Computed values

With SevenNet-0+D3(BJ) (machine-learned potential), we obtain for Bi2 Ca1 S4 [R-3m, #166] a bulk modulus B0 of 44 GPa.
With PET-OMAD-S (machine-learned potential), we obtain for Ag1 Y3 Zn2 [P-3m1, #164] a bulk modulus B0 of 64 GPa.
With PET-MAD-S 1.6 (machine-learned potential), we obtain for Sc2Te3 [C2/m] a bulk modulus B0 of 40 GPa.
Calculations on Al2 Ge1 O6 Si1 [P31m, #157] with r2SCAN meta-GGA yield a bulk modulus B0 of 154 GPa.
With PET-OMat-S (machine-learned potential), we obtain for Cu2Ag4Au2Al [Cm] a bulk modulus B0 of 109 GPa.
Calculations on Mo1 N3 Ta2 [P-6m2, #187] with DFT (PBEsol) yield a bulk modulus B0 of 364 GPa.
With DFT (PBEsol), we obtain for Ba2 Co1 Mn2 Ni1 P4 [C222, #21] a bulk modulus B0 of 97 GPa.
Calculations on RhSbS3 [P21/m] with PET-MAD-S 1.6+D3(BJ) (machine-learned potential) yield a bulk modulus B0 of 47 GPa.
Calculations on Cu2 Ni1 Pd1 [R-3m, #166] with SevenNet-l3i5 (machine-learned potential) yield a bulk modulus B0 of 183 GPa.
Calculations on Cr2 Hf3 Ir2 Ti1 [I4mm, #107] with DFT (PBEsol) yield a bulk modulus B0 of 185 GPa.
Calculations on Ra1 S3 Sr2 [P-3m1, #164] with PET-MAD-S 1.6 (machine-learned potential) yield a bulk modulus B0 of 51 GPa.
Calculations on Fe1 Ni2 Pt2 Si2 [C2/m, #12] with DFT (PBEsol) yield a bulk modulus B0 of 209 GPa.
With SevenNet-0 (machine-learned potential), we obtain for Ag2 F8 Ga1 Ni1 [Cmmm, #65] a bulk modulus B0 of 60 GPa.
With DFT (PBEsol), we obtain for Ni1 Si2 Sr1 [R3m, #160] a bulk modulus B0 of 85 GPa.
Calculations on Sb2Te3 (antimony telluride) [Fdd2, #43] with DFT-LDA yield a bulk modulus B0 of 28 GPa. Experiment gives Sb2Te3 (R-3m) a bulk modulus of 30.2 GPa (powder, high-pressure X-ray diffraction).
Calculations on Ca4CuNi3Si8 [C2/m] with DFT (PBEsol) yield a bulk modulus B0 of 87 GPa.